DFT results

At the DFT (r2SCAN) level, monoclinic H2O5V2 (C2/m) ((001)-plane biaxial strain: +2.4%, cell clamped out of plane) shows a magnetization M of 0.2 μ_B/atom.
At the DFT (r2SCAN) level, cubic intermetallic KAl6 (Pm-3m) shows a ρ_calc of 1.377 g/cm^3, a ⟨dNN⟩ of 2.790 Å, a cell parameter a of 6.235 Å and a mean Al-site bond distance (CN = 5) of 2.616 Å.
Measurements on Cu2FeGeSe4 (tetragonal, I-42m) find a density of 5.47 g/cm³ (calculated from X-ray cell). According to DFT (PBEsol), Cu2FeGeSe4 (Pmn21) (remark: not the ground state) has a cell parameter a of 7.798 Å, a b lattice parameter of 6.715 Å, a unit-cell edge length c of 6.450 Å, a ρ_calc of 5.619 g/cm^3 and a ⟨dNN⟩ of 2.377 Å.
According to M05-2X, Cs2AgBiCl6 double perovskite (Fm-3m) has a calculated Eg (direct) of 6.561 eV.
According to DFT (r2SCAN), trigonal AlBiInP (P3m1) has a ρ_calc of 5.578 g/cm^3, a ⟨dNN⟩ of 2.592 Å, a cell parameter a of 4.259 Å, a unit-cell edge length c of 7.234 Å and a mean Bi-site bond distance (CN = 4) of 2.782 Å.
According to DFT (PBEsol), Ba4SiGe3 (Cm) (+1.6% uniaxial strain along [010]) has an electronic density of states near the Fermi level (within about 0.2 eV) of 0.344 states/eV per atom, an E_strained − E_unstrained of 1.408 meV/atom and a uniaxial stress (tension positive) of 0.895 GPa.
According to PBEsol+DMFT, FeCuSi (Cmcm) has a maximum PM-phase persistent d-shell moment of 0.827 Bohr magnetons, an instantaneous d-shell moment (maximum over sites) of 1.874 Bohr magnetons and a quasiparticle mass enhancement factor m*/mb of 2.140.
At the DFT (r2SCAN) level, tetragonal zirconium selenide (Zr5Se4) (I4/m) (-1% axial strain in the [110] direction) shows an atomic volume of 22 Å³/atom.
As measured, GeN2Zn (Pna21) has a volume of 11.40 Å³/atom (diffraction). According to DFT (PBEsol), rhombohedral GeN2Zn (R3m) has an atomic volume of 12 Å³/atom.
According to WC, tetragonal intermetallic CoPt2Pd (P4/mmm) has a magnetization M of 0.7 μ_B/atom.
At the hybrid DFT (HSE06) level, tetragonal indium tin antimonide (InSnSb) (I4mm) (lattice fixed to that of InSnBi) (remark: doubtful) shows an average Fermi velocity of 11.40 10⁵ m/s.
At the GLLB-SC level, Zn5HgS6 (P1) shows a directionally averaged hole effective mass (harmonic mean) of 0.528 m_e.